Compound, Symmetry, Case, Theory, Remark, Calculated E_g [eV], expt.
SrAu2SnSe4(010) surface, I222, film thickness 11.8 Å, SOGGA, -, 1.18, -
LaCoAl(100) surface, Pbcm, film thickness 11.1 Å, vdW-DF3-opt1, -, 0.00, -
ScSCl, Pmmn, "2D slab, 3-layer", GGA-PBEsol, -, 1.98, -
Ag4Cu3(001) surface, C2/m, film thickness 7.5 Å, vdW-DF-cx, -, 0.00, -
CoFe3PtNi3, Cm, -, HISS, -, 0.00, -
La2NiCuGe2(11-20) surface, P-6m2, film thickness 4.2 Å, HISS+SOC, -, 0.00, -
lisiguangite (CuPtBiS3), -, "(001)-oriented surface, film thickness 18.7 Å", r²SCAN, -, 0.78, -
Ru2CuAl3, Cmmm, -, HSE, -, 0.00, -
CdGaAsS(11-20) surface, R3m, film thickness 16.2 Å, GLLB-SC, -, 1.98, -
SrCaSi4(100) surface, I-4m2, film thickness 10.8 Å, HSE, -, 0.00, -
TaWMo, I4mm, -, HSE, -, 0.00, -
RuCoGa2(110) surface, Fm-3m, film thickness 10.3 Å, HSE12s, -, 0.00, -
Y3Ir(100) surface, Pnma, film thickness 7.2 Å, HSE, -, 0.00, "bulk Y3Ir (Pnma): band gap 0 eV (metallic, no gap)"
V3B2, P4/mbm, -, HSE, -, 0.00, "band gap 0 eV (metallic, no gap)"
LiSbF6(10-10) surface, R-3, film thickness 4.5 Å, HSE, -, 2.28, -
Ba2LaRuS6, Fm-3m, -, HSE, not the ground state, 0.00, -